half-Heusler ZrNiGe (F-43m) by DFT-PBE (remark: without LO-TO splitting) -> highest zone-center phonon 243 cm-1
hafnium germanate (P-42_1m) by SevenNet-0 (machine-learned potential) (remark: without LO-TO splitting) -> highest zone-center phonon 789 cm-1
ZnSiSe3, two-dimensional crystal by DFT-PBEsol (remark: without LO-TO splitting) -> highest zone-center phonon 425 cm-1
WMo (Cmmm), under biaxial strain of +1.6% in the (100) plane by DFT-r2SCAN (remark: without LO-TO splitting) -> highest zone-center phonon 231 cm-1
Cs2NaLaCl6 (P4/mmm) by MACE-MPA-0 (machine-learned potential) (remark: without LO-TO splitting) -> highest zone-center phonon 267 cm-1
SnTeO4 (Cmmm) by MACE-MPA-0+D3(BJ) (machine-learned potential) (remark: without LO-TO splitting) -> highest zone-center phonon 606 cm-1
manganese phosphorus trisulfide (C2/m) by rVV10 (remark: not the ground state; without LO-TO splitting) -> highest zone-center phonon 526 cm-1 [observed: highest zone-centre phonon = 581 cm⁻¹ (monoclinic layered, single crystal, 300 K, Raman scattering)]
PdTe2 (P-3m1), at 6 GPa by DFT-PBEsol (remark: without LO-TO splitting) -> highest zone-center phonon 200 cm-1
CoAgCu2 (R3m) by EAM (force field) (remark: without LO-TO splitting) -> highest zone-center phonon 260 cm-1
CuSnO2, sheet, +2.4% biaxial strain in its plane by DFT-PBEsol (remark: without LO-TO splitting) -> highest zone-center phonon 502 cm-1
h-magnesium oxide, wurtzite-type initial configuration by DFT (LDA) (remark: without LO-TO splitting) -> highest zone-center phonon 558 cm-1 [observed: MgO (rocksalt, Fm-3m): highest zone-centre phonon = 396 cm⁻¹ (single crystal, 300 K, infrared spectroscopic ellipsometry)]
L12 Ni3Ga by CHGNet 0.3.0 (machine-learned potential) (remark: without LO-TO splitting) -> highest zone-center phonon 226 cm-1
CaF2-type platinum dialuminide, under biaxial strain of -1% in the (001) plane by MEAM (force field) (remark: without LO-TO splitting) -> highest zone-center phonon 384 cm-1
molybdenum diselenide, two-dimensional crystal, +2.4% in-plane uniaxial strain perpendicular to the shortest lattice vector, other dimensions fixed by GFN1-xTB (tight binding) (remark: without LO-TO splitting) -> highest zone-center phonon 298 cm-1
zinc-blende aluminum phosphide (F-43m), under biaxial strain of -1.2% in the (110) plane by DFT-PBE (remark: without LO-TO splitting) -> highest zone-center phonon 439 cm-1 [observed: unstrained AlP (sphalerite, F-43m): zone-centre TO phonon = 439 cm⁻¹ (298 K)]
CdHgSTe (P3m1), -0.5% uniaxial strain parallel to [0001] by DFT-PBE (remark: without LO-TO splitting) -> highest zone-center phonon 243 cm-1
niobium phosphide (I4_1md), under biaxial strain of -3% in the (001) plane by MACE-MPA-0 (machine-learned potential) (remark: without LO-TO splitting) -> highest zone-center phonon 314 cm-1 [observed: unstrained NbP (I41md): highest zone-centre phonon = 391 cm⁻¹ (single crystal, Raman at room temperature)]
Hf2TiS3Se3, two-dimensional crystal by DFT-PBE (remark: without LO-TO splitting) -> highest zone-center phonon 317 cm-1
rutile GeO2 (P42/mnm), +2% uniaxial strain along [100] by DFT-PBEsol (remark: without LO-TO splitting) -> highest zone-center phonon 807 cm-1 [observed: unstrained GeO2 (rutile-type, P42/mnm): highest zone-centre phonon = 873 cm⁻¹ (300 K, micro-Raman spectroscopy)]
NbMnFe4 (P-6m2) by SevenNet-l3i5 (machine-learned potential) (remark: without LO-TO splitting) -> highest zone-center phonon 388 cm-1
SnGeO4 (Cmmm) by DFT-PBEsol (remark: without LO-TO splitting) -> highest zone-center phonon 773 cm-1
SnNbO3 (Pm-3m) by MACE-MPA-0 (machine-learned potential) (remark: without LO-TO splitting) -> highest zone-center phonon 377 cm-1
Hg4Zn4S7Se (P3m1), -1.5% uniaxial strain along [0001] by Stillinger-Weber (force field) (remark: without LO-TO splitting) -> highest zone-center phonon 456 cm-1
LaRuSi (P4/nmm), under biaxial strain of -1.5% in the (001) plane by DFT-PBEsol (remark: without LO-TO splitting) -> highest zone-center phonon 377 cm-1
CsSnI2Br (P4/mmm), under biaxial strain of +1.6% in the (001) plane by DFT (LDA) (remark: without LO-TO splitting) -> highest zone-center phonon 75 cm-1
Mg3ZnO4 (Cmmm) by DFT-PBE (remark: without LO-TO splitting) -> highest zone-center phonon 542 cm-1
rock-salt scandium nitride (Fm-3m), (001) in-plane biaxial strain of +2.4%, no out-of-plane cell relaxation by DFT-PBEsol (remark: without LO-TO splitting) -> highest zone-center phonon 311 cm-1 [observed: ScN (Fm-3m): highest zone-centre phonon = 340.7 cm⁻¹ (film, spectroscopic ellipsometry)]
Sn2GeSi (P-4m2), +1% biaxial strain in the (001) plane by DFT-PBEsol (remark: without LO-TO splitting) -> highest zone-center phonon 329 cm-1
InBAsSb (Pmm2) by AM05 (remark: without LO-TO splitting) -> highest zone-center phonon 639 cm-1
Zn4ZrP2As2 (P4/mmm) by MACE-MPA-0 (machine-learned potential) (remark: without LO-TO splitting) -> highest zone-center phonon 347 cm-1
SnCdS2 (Cm), keeping the SnZnS2 lattice by PBE+D3(BJ) (remark: without LO-TO splitting) -> highest zone-center phonon 325 cm-1
antifluorite potassium telluride by r2SCAN+D3(BJ) (remark: without LO-TO splitting) -> highest zone-center phonon 113 cm-1